Calculated properties

HSE06 run on roquesite (copper indium sulfide), +3% biaxial strain in the (001) plane (remark: without LO-TO splitting) finished: highest phonon wavenumber at q = 0 (without LO–TO splitting) = 317 1/cm [lab value: unstrained CuInS2 (I-42d): highest zone-centre phonon = 328 cm⁻¹ (infrared spectroscopy)]
PBEsol run on triclinic BaSrB2Se5 in P1, #1, on the lattice of BaSrB2S5 finished: static dielectric constant κ = 9
WC run on monoclinic Sr2Bi2S5 in C2/m, #12 (remark: doubtful: it includes the strain energy of another functional's geometry) finished: enthalpy of formation = -1.1 eV atom⁻¹
PBEsol run on trigonal RbNaZnF6 in P312, #149 finished: elastic stiffness coefficient c44 = 10.28 GPa, νH = 0.337, isotropic aggregate VP = 3.222 km/s, polycrystalline transverse sound velocity = 1.599 km/s, Debye temperature from elastic wave velocities = 205.7 K
PBEsol run on orthorhombic Rb2PtSe2 in Immm, #71, on the lattice of Rb2PtS2 (remark: without LO-TO splitting) finished: highest phonon wavenumber at q = 0 (without LO–TO splitting) = 245 1/cm
MACE-MPA-0 (machine-learned potential) run on tetragonal MoNi2Ga in P4/mmm, #123 finished: compression modulus = 210 GPa
vdW-DF3-opt1 run on tetragonal Ca2Ag in I4/mcm, #140 finished: calculated Eg = 0.0 eV
r2SCAN run on rhombohedral Pb5S3Se2 in R-3m, #166 (remark: doubtful) finished: conduction-band effective mass = 0.16 m₀
PBEsol run on rhombohedral Sc2SeS in R3m, #160 finished: atomic volume = 18 Å³/atom
r2SCAN run on triclinic Ba4Bi3SbO10 in P1, #1 finished: calculated Eg = 2.4 eV
G0W0+BSE run on orthorhombic strontium orthotitanate (Sr2TiO4) in Pbam, #55, on the lattice of Sr2HfO4 finished: binding energy Eb of the lowest-energy direct exciton = 0.884 eV, photon energy of the first optically allowed exciton resonance = 3.731 eV, n(589 nm) with excitonic effects = 2.185
PET-OMAD-S (machine-learned potential) run on D1a WNi4, -2.4% uniaxial strain along [110] finished: lowest zone-center optical phonon frequency (negative if imaginary) = 173.9 1/cm
vdW-DF2 run on Mg2Si in P4/nmm finished: electronic density of states near the Fermi level (within about 0.2 eV) = 0.299 states/eV per atom
PBEsol run on tetragonal Sc2InN3 in I4/mmm, #139, at 20 GPa (remark: without LO-TO splitting) finished: highest phonon wavenumber at q = 0 (without LO–TO splitting) = 627 1/cm
PBEsol run on cubic Ni2AuSn in Fm-3m, #225 finished: elastic stiffness coefficient c44 = 74.37 GPa, νH = 0.418
MACE-MPA-0 (machine-learned potential) run on trigonal SrRuTeO6 in P312, #149, at 10 GPa (remark: without LO-TO splitting) finished: highest phonon wavenumber at q = 0 (without LO–TO splitting) = 648 1/cm